Computed values

With DFT-r2SCAN, we obtain for Cu<sub>2</sub>Zn<sub>3</sub>V [#123] (remark: doubtful) an electron-phonon coupling constant λ of 0.362.
Calculations on RbBrF<sub>2</sub> [#194] with DFT-PBEsol yield an elastic constant C44 of -0.92 GPa.
With MACE-MPA-0 (machine-learned potential), we obtain for Li6As2O6SeS [R3] (remark: doubtful: it relaxed to a cell whose proportions differ from the given one's by over 8%) an elastic constant C44 of 10.67 GPa, a Poisson's ratio (Hill average) of 0.285, a longitudinal speed of sound in a polycrystal of 4.292 km/s, a transverse speed of sound in a polycrystal of 2.355 km/s and an elastic Debye temperature of 306.6 K.
With DFT-r2SCAN, we obtain for Rh<sub>2</sub>NbMg [#123] a bulk modulus of 140 GPa.
With rev-vdW-DF2, we obtain for LiBrF4 [I-4] an energy of formation of -1.70 eV/atom.
Calculations on Hg<sub>6</sub>MgSe<sub>5</sub>Te<sub>2</sub> [#160] with MACE-MPA-0 (machine-learned potential) yield a shear modulus (Hill average) of 13.96 GPa, a Young's modulus (Hill average) of 37.36 GPa, an elastic constant C11 of 62.88 GPa, an elastic constant C12 of 29.95 GPa, an elastic constant C13 of 23.82 GPa and an elastic constant C33 of 64.31 GPa.
With r2SCAN+rVV10, we obtain for ZnBe<sub>2</sub>SSe<sub>2</sub> [#36] (remark: doubtful: it includes the strain energy of another functional's geometry) an energy of formation of -0.98 eV/atom.
Calculations on Cu<sub>2</sub>Ti<sub>3</sub> [#139] (at 4 gigapascals) with DFT (LDA) yield a density of states within about 0.2 eV of the Fermi level of 0.963 states/eV per atom.
Calculations on WTa [#227] with DFT-HSE06 yield a calculated band gap of 0.00 eV.
With DFT-PBEsol, we obtain for Cd<sub>2</sub>Si<sub>3</sub>GeO<sub>10</sub> [#2] an energy of formation of -2.20 eV/atom.
With DFT-PBEsol, we obtain for AlInPBi [#25] an energy of formation of -0.06 eV/atom.
With DFT-PBEsol, we obtain for Ba<sub>5</sub>Sb<sub>2</sub>OSe [#123] a mean electron mass of 0.19 m_e.
With rVV10, we obtain for YGaTe3 [Cmc21] (remark: doubtful: the gap is so narrow that the bands may be inverted) a hole mass (harmonic mean over directions) of 0.317 m_e.
With PET-OMat-S (machine-learned potential), we obtain for scheelite-type barium molybdate (biaxial ε<sub>∥</sub> = +1.5%, (001) plane) an energy relative to the unstrained cell of 2.155 meV/atom and a mean in-plane stress, positive in tension of 1.288 GPa.
Calculations on SrCa2Mg6N6 [P-31m] with DFT-r2SCAN yield a mean electron mass of 0.24 m_e.
With DFT-PBEsol, we obtain for SnAg<sub>2</sub>CaSe<sub>4</sub> [#82] (remark: doubtful) a hole mass (harmonic mean over directions) of 0.321 m_e.
Calculations on Mg3BN3 [P4/mmm] (+2% biaxial strain in the (001) plane) with DFT-r2SCAN yield a lattice constant a of 3.139 Å, a lattice constant c of 7.790 Å, a density of 2.721 g/cm³, a mean distance to the nearest neighbour of 1.750 Å, a shortest distance from B to its first shell of neighbours of 1.342 Å and a longest distance from B to its first shell of neighbours of 1.342 Å. Experiment gives Mg3BN3 (tetragonal, high-pressure phase) a density of 2.8 g/cm³ (calculated from lattice parameters).
Calculations on MoTiSi<sub>4</sub>C<sub>6</sub> [#25] with DFT-r2SCAN yield a lattice constant a of 3.133 Å, a lattice constant b of 3.137 Å, a lattice constant c of 13.69 Å, a density of 4.052 g/cm³ and a mean distance to the nearest neighbour of 1.915 Å.
With mBEEF, we obtain for RuNbTa [#107] a calculated band gap of 0.00 eV.
With DD-r2SCANH, we obtain for Janus SnSSe a calculated smallest direct gap of 2.333 eV.
With DD-r2SCANH+SOC, we obtain for Y3GaO6 [Cmc21] (at 12 GPa) a calculated smallest direct gap of 7.070 eV. Experiment gives Y3GaO6 (Cmc21) at ambient pressure a band gap of 5.49 eV (powder, UV-visible absorption).
With DFT-r2SCAN, we obtain for beta-ZrSi [Cmcm] (+1% biaxial strain in the (010) plane) a density of states within about 0.2 eV of the Fermi level of 0.278 states/eV per atom, an energy relative to the unstrained cell of 3.639 meV/atom and a mean in-plane stress, positive in tension of 3.229 GPa.
With CAM-B3LYP, we obtain for In<sub>2</sub>AuSbTe<sub>2</sub> [#119] a volume of 34.0 Å³/atom.
Calculations on GeSb<sub>2</sub>S<sub>4</sub> [#166] ((0001) biaxial strain, ε<sub>∥</sub> = -3%, ε<sub>⊥</sub> = 0) with rVV10 (remark: without LO-TO splitting) yield a top optical phonon of 294 cm-1.
Calculations on InAlAgLa [#216] with MACE-MPA-0 (machine-learned potential) yield a longitudinal speed of sound in a polycrystal of 3.460 km/s, a transverse speed of sound in a polycrystal of 1.576 km/s and an elastic Debye temperature of 185.3 K.
Calculations on strontium orthostannate [#64] (at 2.5 gigapascals) with rigid-ion Morse (force field) (remark: doubtful) yield a lowest optical phonon at the zone centre (negative if imaginary) of -79.31 cm⁻¹.
Calculations on Al<sub>3</sub>Ga<sub>2</sub>N<sub>5</sub> [#139] (shear strain of +3.6% between the [110] and [001] directions) with DFT-r2SCAN (remark: without LO-TO splitting) yield a top optical phonon of 800 cm-1.
With rVV10, we obtain for ScYLi<sub>2</sub>I<sub>8</sub> [#12] a calculated band gap of 1.56 eV.
Calculations on Co<sub>4</sub>LuY<sub>3</sub> [#8] (at 7.5 gigapascals) with r2SCAN+SOC yield a density of states within about 0.2 eV of the Fermi level of 0.783 states/eV per atom.
Calculations on low-temperature orthorhombic lanthanum cuprate with DFT-r2SCAN yield a lowest optical phonon at the zone centre (negative if imaginary) of 71.06 cm⁻¹.
With DFT (LDA), we obtain for Ga<sub>3</sub>BNSb<sub>3</sub> [#38] a density of states within about 0.2 eV of the Fermi level of 0.200 states/eV per atom.
Calculations on In<sub>3</sub>AsS<sub>2</sub>Se<sub>4</sub> [#8] with HSE06+D3(BJ) (remark: without LO-TO splitting) yield a top optical phonon of 272 cm-1.